Calculated properties

Q: What does DFT (LDA) give for Sr2TiSnO6 [P4/mmm] (+1.12% shear strain between [001] and [100]) (remark: doubtful)?
A: The hole effective mass (harmonic mean over directions) is 1.098 mₑ.

Task: estimate the DFT-PBEsol result for gamma-O3W (uniaxially strained by -2% along [010]).
Answer: calculated minimum direct energy gap 1.462 eV
When unstrained O3W (P21/c) is measured, the smallest direct gap is 3.5 eV (direct optical gap, photoelectrochemical).

Task: estimate the DFT-r2SCAN result for PbTi3 [No. 194] (+1.2% isotropic strain within the (0001) plane).
Answer: density of electronic states g(E) within roughly 0.2 eV on either side of the Fermi level 1.085 states/eV per atom, strain-induced change in total energy 3.053 meV atom⁻¹ and average in-plane normal stress (+ tensile, − compressive) 2.459 GPa

Q: What does rev-vdW-DF2 give for C3Ge3Hf4Sn2 [No. 156]?
A: The mass per unit volume is 8.240 g/cm³, the mean nearest-neighbour distance is 2.360 angstrom, the unit-cell edge length a is 3.377 angstrom, the c-axis lattice parameter is 24.59 angstrom and the mean first-shell distance at the Hf site is 2.513 angstrom.

Q: What does DFT-PBE give for ITl [No. 216]?
A: The volume per atom is 62.6 Å³ per atom.
When ITl (Pm-3m) is measured, the volume is 36.99 Å³/atom (diffraction).

Q: What does PET-OMat-S (machine-learned potential) give for Fe2Ga3Al3 [P2/m] (+0.5% biaxial strain in the (001) plane)?
A: The strain-induced change in total energy is 0.465 meV atom⁻¹ and the average in-plane normal stress (+ tensile, − compressive) is 0.941 GPa.

Task: estimate the DFT (LDA) result for Cd7S5Se2 [No. 119] (shear strain of +2.25% between the [001] and [110] directions).
Answer: calculated bandgap 0.58 eV

Q: What does rev-vdW-DF2 give for MoSeTaTe3 [No. 164]?
A: The volume per atom is 24.8 Å³ per atom.